1. Sc₃Pb [P6₃/mmc]: HSE06 (remark: without LO-TO splitting) highest-frequency Γ mode without LO–TO splitting 242 cm^-1
2. InGa₃AlN₅ [R3m], biaxially strained by -1.6% in the (0001) plane: r2SCAN (remark: without LO-TO splitting) highest-frequency Γ mode without LO–TO splitting 800 cm^-1
3. SrPd₄In [F4̄3m]: PET-OMat-S (machine-learned potential) (remark: without LO-TO splitting) highest-frequency Γ mode without LO–TO splitting 241 cm^-1
4. CdZn₃Se₃Te [Pmm2], [010] axis strained by +2.4%, remaining dimensions unchanged: HSE06 (remark: without LO-TO splitting) highest-frequency Γ mode without LO–TO splitting 215 cm^-1
5. GaAsS₄ [I4̄]: r2SCAN (remark: without LO-TO splitting) highest-frequency Γ mode without LO–TO splitting 408 cm^-1
6. Lu₂Ti₂O₇ [C2/m], [001] axis strained by +3%, remaining dimensions unchanged: PET-OMat-S (machine-learned potential) (remark: without LO-TO splitting) highest-frequency Γ mode without LO–TO splitting 804 cm^-1
7. WV₂S₂Se₄ [Cm]: r2SCAN+D3(BJ) (remark: without LO-TO splitting) highest-frequency Γ mode without LO–TO splitting 401 cm^-1
8. AgNCO [P2₁/m]: rVV10 (remark: without LO-TO splitting) highest-frequency Γ mode without LO–TO splitting 2158 cm^-1; vs experimental value: highest zone-centre phonon = 2152 cm⁻¹ (powder, FT-IR absorption)
9. Ca₂HfZrSbP₃ [Pm], at 1 gigapascals: PBEsol (remark: without LO-TO splitting) highest-frequency Γ mode without LO–TO splitting 325 cm^-1
10. YFI₂ [P6₃/mmc], biaxially strained by -1.5% in the (112̄0) plane: vdW-DF (remark: without LO-TO splitting) highest-frequency Γ mode without LO–TO splitting 281 cm^-1
11. Na₂CdSTe [P3m1], sheared by +2.25% between the [11̄00] and [0001] axes: r2SCAN (remark: without LO-TO splitting) highest-frequency Γ mode without LO–TO splitting 253 cm^-1
12. In₅P₂As₃ [Cm], at 6 gigapascals: PET-OMAD-S (machine-learned potential) (remark: without LO-TO splitting) highest-frequency Γ mode without LO–TO splitting 354 cm^-1
13. Hf2SSe3 [P-1], on the lattice of Ti2SSe3: r2SCAN+rVV10 (remark: without LO-TO splitting) highest-frequency Γ mode without LO–TO splitting 331 cm^-1
14. ScHfZr3 [Cm], +2.4% biaxial strain in the (001) plane, other dimensions held: PET-OMat-S (machine-learned potential) (remark: without LO-TO splitting) highest-frequency Γ mode without LO–TO splitting 170 cm^-1
15. RuRhCdSn [F4̄3m], in the RuRhZnSn lattice: r2SCAN (remark: without LO-TO splitting) highest-frequency Γ mode without LO–TO splitting 235 cm^-1
16. SrBiSe₃ [C2/m]: PET-OMat-S (machine-learned potential) (remark: without LO-TO splitting) highest-frequency Γ mode without LO–TO splitting 211 cm^-1
17. Ga₄Te₃Se [P3m1]: optPBE-vdW (remark: without LO-TO splitting) highest-frequency Γ mode without LO–TO splitting 273 cm^-1
18. CsKNa₂Te₂ [P3̄m1]: r2SCAN (remark: without LO-TO splitting) highest-frequency Γ mode without LO–TO splitting 171 cm^-1
19. MoTi₂SiC₄ [P3m1]: PET-OMat-S (machine-learned potential) (remark: without LO-TO splitting) highest-frequency Γ mode without LO–TO splitting 761 cm^-1
20. BiO2 [C2/c], +3% uniaxial strain along [001]: r2SCAN (remark: without LO-TO splitting) highest-frequency Γ mode without LO–TO splitting 663 cm^-1
21. In₂Al₂PAs₃ [P3m1], biaxially strained by +1.2% in the (101̄0) plane: r2SCAN (remark: without LO-TO splitting) highest-frequency Γ mode without LO–TO splitting 415 cm^-1
22. Ag₂CuAl₄ [P4/mmm]: PET-MAD-S 1.6 (machine-learned potential) (remark: without LO-TO splitting) highest-frequency Γ mode without LO–TO splitting 290 cm^-1
23. Pt₄S₂Se₅Te [P3m1], biaxially strained by +1.5% in the (0001) plane: r2SCAN+D3(BJ) (remark: without LO-TO splitting) highest-frequency Γ mode without LO–TO splitting 305 cm^-1
24. BaLaNO [R3m], +1.5% biaxial strain in the (10-10) plane: r2SCAN (remark: without LO-TO splitting) highest-frequency Γ mode without LO–TO splitting 448 cm^-1